DFT results

DFT-PBEsol predicts that WO₃ in P2₁/c, #14 (remark: doubtful) has a hole mass (harmonic mean over directions) of 2.246 m_e. DFT-PBE predicts that Föppl-structure LiO (uniaxially strained by -0.8% along [112̄0]) (remark: without LO-TO splitting) has a highest zone-center phonon of 799 cm-1. Measurements on unstrained LiO (P63/mmc) find a highest zone-centre phonon of 790 cm⁻¹ (powder, Raman). DFT-r2SCAN gives α-Sr3P2O8 in R-3m a volume of 12.8 Å³/atom. In experiments on it, the volume is 12.76 Å³/atom (300 K, diffraction). PBE+D4 predicts that CdHg₂Te₃ in C2, #5 (uniaxially strained by -0.75% along [100]) has a hole mass (harmonic mean over directions) of 0.530 m_e.